{"formula": "Cd2PbP2", "sg": "P-4m2", "xc": "DFT (LDA)", "DOS near EF (about ±0.2 eV) [states/eV per atom]": 0.466}
{"formula": "MoSSe", "case": "two-dimensional crystal, biaxially strained in plane by +2%", "xc": "DFT (PBEsol)", "remark": "doubtful", "ionisation energy [eV]": 5.25}
{"formula": "GaPO4", "sg": "I-4", "xc": "DFT (PBEsol)", "calculated minimum direct band gap [eV]": 5.058, "expt.": "GaPO4 (P3121): band gap = 7.1 eV"}
{"formula": "WRh3", "sg": "P6_3/mmc", "xc": "PW91", "DOS near EF (about ±0.2 eV) [states/eV per atom]": 0.748}
{"formula": "Ca4Ga2Mn2O11", "sg": "P4/mmm", "xc": "PET-OMat-S (machine-learned potential)", "remark": "not the ground state", "polycrystalline shear modulus in the Voigt-Reuss-Hill approximation [GPa]": 66.48, "Hill-averaged Young's modulus [GPa]": 171.5, "stiffness matrix element C11 [GPa]": 293.9, "stiffness matrix element C12 [GPa]": 86.73, "stiffness matrix element C13 [GPa]": 65.72, "stiffness matrix element C33 [GPa]": 216.8}
{"formula": "Ga3AlN4", "sg": "P-43m", "xc": "RPBE", "lowest ω_opt(Γ) (< 0 if imaginary) [1/cm]": 182.6}
{"formula": "HfTaAlC", "sg": "P63mc", "xc": "PET-OMAD-S (machine-learned potential)", "energy difference ΔE with respect to the P-3m1 arrangement having 0% dissimilar-atom pairs [meV per atom]": -18.27}
{"formula": "PbZrO3", "sg": "P4mm", "case": "(001) biaxial strain, ε∥ = +1.5%, ε⊥ = 0", "xc": "HSE06@PBE", "calculated minimum direct band gap [eV]": 3.631}
{"formula": "CrFeO3", "sg": "R-3", "xc": "MACE-MPA-0 (machine-learned potential)", "cell volume per atom [Å3/atom]": 10.6}
{"formula": "Mg2CdZn2S5", "sg": "Imm2", "xc": "DFT (PBEsol)", "incompressibility [GPa]": 66}
{"formula": "K2SnTe3", "sg": "Cmce", "case": "(010) biaxial strain, ε∥ = -2.25%, ε⊥ = 0", "xc": "GLLB-SC", "calculated minimum direct band gap [eV]": 1.971}
{"formula": "ZrCo3B2", "sg": "P6/mmm", "xc": "DFT (PBEsol)", "volumetric mass density [g/cm^3]": 7.997, "mean NN distance [Å]": 2.169, "unit-cell parameter a [Å]": 4.791, "lattice parameter c [Å]": 3.026, "mean Zr-site bond distance (CN = 20) [Å]": 2.832, "expt.": "a = 4.863, c = 3.043 Å (diffraction)"}
{"formula": "In3GaAl2P6", "sg": "P3m1", "case": "+1.12% [11-20]/[0001] shear strain", "xc": "GFN1-xTB (tight binding)", "strain energy per atom [meV per atom]": 0.252, "shear stress [GPa]": 0.300}
{"formula": "Hg2AsI", "sg": "R3m", "case": "constrained to the Cd2AsI lattice", "xc": "DFT (PBEsol)", "DOS near EF (about ±0.2 eV) [states/eV per atom]": 0.091}
{"formula": "Y2InN3", "sg": "Immm", "xc": "SevenNet-0+D3(BJ) (machine-learned potential)", "incompressibility [GPa]": 152}
{"formula": "ZrTiN2O", "sg": "Cc", "case": "ε_biax = -3% in the (001) plane", "xc": "PET-OMAD-S+D3(BJ) (machine-learned potential)", "strain energy per atom [meV per atom]": 29.55, "half-trace of the in-plane stress tensor (compression negative) [GPa]": -14.59}
{"formula": "La2AlRuSe6", "sg": "P4/mmm", "xc": "DFT (PBEsol)", "net spin moment [Bohr magnetons per atom]": 0.14}
{"formula": "KMn2Se2O10", "sg": "C2/m", "xc": "DFT (r2SCAN)", "net spin moment [Bohr magnetons per atom]": 0.47}
{"formula": "hexagonal La2O2S", "sg": "P-3m1", "xc": "DFT (PBEsol)", "unit-cell parameter a [Å]": 4.016, "lattice parameter c [Å]": 6.872, "volumetric mass density [g/cm^3]": 5.916, "mean NN distance [Å]": 2.520, "d_min(S–first shell) [Å]": 3.011, "first-shell S bond distance (max.) [Å]": 3.011, "expt.": "a = 4.045 Å (hexagonal), density = 5.81 g/cm³ (hexagonal)"}
{"formula": "wurtzite ZnTe", "sg": "P6_3mc", "case": "uniaxial [0001] strain of -3%, laterally clamped", "xc": "DFT (PBEsol)", "lowest ω_opt(Γ) (< 0 if imaginary) [1/cm]": 34.61}
{"formula": "TiSe2", "case": "two-dimensional crystal", "xc": "GFN1-xTB (tight binding)", "remark": "without LO-TO splitting", "highest optical phonon frequency at Γ [1/cm]": 243}
{"formula": "Li2Ag3MnF8", "sg": "P1", "xc": "PBE+U", "net spin moment [Bohr magnetons per atom]": 0.29}
{"formula": "SnPb3", "sg": "P-4m2", "case": "on the lattice of GePb3", "xc": "SCAN", "remark": "doubtful", "average Fermi velocity [10⁵ m/s]": 6.882}
{"formula": "PbCoSO", "sg": "Cmcm", "xc": "DFT (PBE)", "DOS near EF (about ±0.2 eV) [states/eV per atom]": 0.494, "spin polarization around the Fermi energy [%]": -88.84, "largest atomic spin magnetic moment [μB]": 2.356}
{"formula": "Ge3C", "sg": "Cm", "xc": "GFN1-xTB (tight binding)", "remark": "without LO-TO splitting", "highest optical phonon frequency at Γ [1/cm]": 506}
{"formula": "Ba2MgCl4I2", "sg": "I4/mmm", "xc": "DFT (PBEsol)", "mh* (harmonic average over directions) [m_e]": 1.276}
{"formula": "Li3Pb", "sg": "Fm-3m", "xc": "MACE-MPA-0 (machine-learned potential)", "lowest ω_opt(Γ) (< 0 if imaginary) [1/cm]": 178.9}
{"formula": "B11 TiCu", "case": "-1.5% axial strain in the [110] direction", "xc": "DFT (PBEsol)", "DOS near EF (about ±0.2 eV) [states/eV per atom]": 0.595, "average Fermi velocity [10⁵ m/s]": 3.988, "strain energy per atom [meV per atom]": 2.030}
{"formula": "CuRuRhNi", "sg": "F-43m", "case": "constrained to the CuRuCoNi lattice", "xc": "DFT (PBEsol)", "average Fermi velocity [10⁵ m/s]": 1.991, "largest atomic spin magnetic moment [μB]": 0.000}
{"formula": "NaSrTa2O6", "sg": "Cmmm", "xc": "DFT (r2SCAN)", "ΔHf [eV/atom]": -3.07}
{"formula": "KRbCo2F6", "sg": "Fm-3m", "xc": "PET-OMat-S (machine-learned potential)", "cell volume per atom [Å3/atom]": 14.3}
{"formula": "cubic PbTiO3", "sg": "Pm-3m", "xc": "DFT (LDA)", "mh* (harmonic average over directions) [m_e]": 0.438}